DFT (r2SCAN) predicts that Mn2Fe3Al4 in C2/m has a bulk modulus B0 of 110 GPa.

DFT (r2SCAN) gives ZrNbSn in I4/mmm a bulk modulus B0 of 131 GPa.

r²SCAN+rVV10 predicts that Zr2Se3 in C2/m has a bulk modulus B0 of 75 GPa.

DFT (r2SCAN) gives Ti4TaB6 in Cmmm a bulk modulus B0 of 240 GPa.

DFT (r2SCAN) predicts that NiTi2O5 in Cmcm has a bulk modulus B0 of 187 GPa.

DFT (r2SCAN) predicts that BiNi2ScO6 in R3 has a bulk modulus B0 of 172 GPa.

r²SCAN+U predicts that manganese carbonate (MnCO3) in P2/c has a bulk modulus B0 of 108 GPa. When MnCO3 (calcite structure, R-3c) is measured, the bulk modulus is 107 GPa (powder, 300 K, high-pressure energy-dispersive XRD).

DFT (r2SCAN) gives KCo2Se2 in I4/mmm (no spin) a bulk modulus B0 of 56 GPa.

DFT (r2SCAN) predicts that Fe5CoGa2 in Pbam has a bulk modulus B0 of 163 GPa.

DFT (r2SCAN) predicts that double perovskite Sr2EuSbO6 has a bulk modulus B0 of 138 GPa.

DFT (r2SCAN) gives Al4B6O15 in R3 a bulk modulus B0 of 113 GPa.

DFT (r2SCAN) predicts that Gd4Ga2O9 in P21/c has a bulk modulus B0 of 117 GPa.

DFT (r2SCAN) predicts that Co4Al5Si in C2/m has a bulk modulus B0 of 162 GPa.

DFT (r2SCAN) predicts that Li6O(AsO4)Br in F-43m has a bulk modulus B0 of 61 GPa.

DFT (r2SCAN) gives Ag2MgGeTe4 in I-4 a bulk modulus B0 of 42 GPa.

DFT (r2SCAN) predicts that CaIr3Ga2 in P6/mmm has a bulk modulus B0 of 174 GPa.

DFT (r2SCAN) gives Er4CuS3 in Cmmm a bulk modulus B0 of 89 GPa.

DFT (r2SCAN) gives tetragonal chromium monoboride a bulk modulus B0 of 272 GPa. Measurements on CrB (Cmcm) find a bulk modulus of 269 GPa (powder, X-ray diffraction under hydrostatic compression).

DFT (r2SCAN) predicts that magnesium sulfide (MgS) in F-43m has a bulk modulus B0 of 60 GPa. In the lab, MgS (Fm-3m) shows a bulk modulus of 78.9 GPa (powder, high-pressure equation of state).

DFT (r2SCAN) predicts that Fe8Co2Ga in C2/m has a bulk modulus B0 of 174 GPa.

DFT (r2SCAN) predicts that Bi2O2(SO4) in C2/c has a bulk modulus B0 of 92 GPa.

DFT (r2SCAN) gives sodium sulfate-II a bulk modulus B0 of 47 GPa. Measurements on Na2SO4 (thenardite, Fddd) find a bulk modulus of 43.4 GPa (single crystal, 298 K, adiabatic).

DFT (r2SCAN) gives MgAl2SiN4 in Pmn21 a bulk modulus B0 of 199 GPa.

r²SCAN+U predicts that K3Mn2O8 in R-3m has a bulk modulus B0 of 33 GPa.

r²SCAN+U+rVV10 predicts that cobalt hydroxide (Co(OH)2) in C2/m has a bulk modulus B0 of 67 GPa. In the lab, Co(OH)2 (P-3m1) shows a bulk modulus of 73.3 GPa.

DFT (r2SCAN) gives MgFeIr in P4mm a bulk modulus B0 of 144 GPa.

r²SCAN+rVV10 gives ThTe in Pm-3m a bulk modulus B0 of 91 GPa. When it is measured, the bulk modulus is 102 GPa (high-pressure X-ray diffraction).

DFT (r2SCAN) gives Cu2Au5 in C2/c a bulk modulus B0 of 150 GPa.

DFT (r2SCAN) predicts that G-phase Zr6Co7Al16 has a bulk modulus B0 of 138 GPa.

DFT (r2SCAN) predicts that GaCr5Se8 in F-43m has a bulk modulus B0 of 76 GPa.

DFT (r2SCAN) gives Fe2GaSi in Fm-3m a bulk modulus B0 of 120 GPa.

DFT (r2SCAN) gives Mn5ZnGa4 in P4/mmm a bulk modulus B0 of 92 GPa.